Calculated properties

We ran r2SCAN on Ba3Co2O6 (I4/mmm, no. 139) (remark: doubtful: two programs disagree under PBEsol) and found that its density of states within about 0.4 eV of the Fermi level is 0.557 states/eV per atom. When Sc6PtTe2 (P-62m) is calculated with PBEsol, the bulk modulus is 83 GPa. When BaSrSbCl (R3m, no. 160) is calculated with PBEsol+D3(BJ), the energy of formation is -1.66 eV/atom. We ran PBEsol on Fe2Pd9Bi (I4/mmm) (I4/mmm order with 67% unlike pairs) (remark: not the ground state) and found that its density of states within about 0.4 eV of the Fermi level is 0.907 states/eV per atom, its spin polarisation near the Fermi level is -46.44 %, its shear modulus (Hill average) is 59.84 GPa, its Young's modulus (Hill average) is 161.8 GPa, its highest zone-centre vibration of the computed cell is 240.2 cm⁻¹ and its largest spin moment on one atom is 3.393 μB. We ran M06-SX on Ti2Ni3Si4 (P-3m1, no. 164) and found that its computed band gap is 0.00 eV. We ran PBEsol on AgCuHgSnTe4 (I-4) (-1.5% uniaxial strain along [100]) and found that its volume is 31.0 Å³/atom. When CaWO4 (I41/a, no. 88) (shear strain of +6.75% between the [110] and [001] directions) is calculated with PBEsol, the median energy of the optical transitions is 8.015 eV, the energy relative to the unstrained cell is 5.064 meV/atom and the shear stress is 1.824 GPa. We ran r2SCAN on Zn2Hg2SeTe3 (Cm) and found that its energy of formation is -0.39 eV/atom. We ran SevenNet-0 (machine-learned potential) on ordered Sn0.5Ge0.25Si0.25O2 (I-4, no. 82) and found that its elastic constant C44 is 25.50 GPa, its Poisson's ratio (Hill average) is 0.389, its longitudinal speed of sound in a polycrystal is 6.205 km/s, its transverse speed of sound in a polycrystal is 2.647 km/s and its elastic Debye temperature is 407.1 K. We ran HSE06 on SnAs4Se7 (P-3m1) (remark: doubtful) and found that its computed smallest direct gap is 0.412 eV. When Bi-IV (Cmce, no. 64) (+1.5% uniaxial deformation along [001]) is calculated with HSE06, the computed band gap is 0.00 eV. Measurements on Bi (phase not stated) find a band gap of 0.8 eV (monolayer, planar honeycomb bonded to SiC(0001), topologically nontrivial gap). When C18H12N4 (P-1) (+1.5% biaxial strain in the (001) plane) is calculated with HSE06+D3, the lattice constant a is 6.511 Å, the lattice constant b is 7.602 Å, the lattice constant c is 8.036 Å, the density is 1.263 g/cm³, the mean distance to the nearest neighbour is 1.140 Å and the shortest distance from H to its first shell of neighbours is 1.081 Å. When C18H12N4 (P-1) is measured, a = 6.389, b = 7.608, c = 8.311 Å (single crystal, 295 K, single-crystal X-ray diffraction, on the paper's own axes). We ran r2SCAN on Ca2MgTl4Al2 (P-1, no. 2) and found that its density of states within about 0.4 eV of the Fermi level is 0.381 states/eV per atom. When ordered La3Ga0.75Al0.25 (P4/mmm, no. 123) is calculated with PET-OMat-S (machine-learned potential), the elastic constant C44 is 24.22 GPa, the Poisson's ratio (Hill average) is 0.304, the longitudinal speed of sound in a polycrystal is 3.016 km/s, the transverse speed of sound in a polycrystal is 1.600 km/s and the elastic Debye temperature is 170.8 K. When YHf2Al4 (I4/mmm, no. 139) (biaxially strained by +1.6% in the (001) plane) is calculated with HSE12s, the computed band gap is 0.00 eV. We ran LDA on Hf2ZrPd4Ge2Si2 (Immm, no. 71) (remark: doubtful: it includes the strain energy of another functional's geometry) and found that its energy of formation is -0.90 eV/atom.